YbNiIn4 (Cmcm): calculated and measured properties

Volume
- calculated, DFT-r2SCAN: 21.9 Å³/atom
- expt.: 22.15 Å³/atom (diffraction)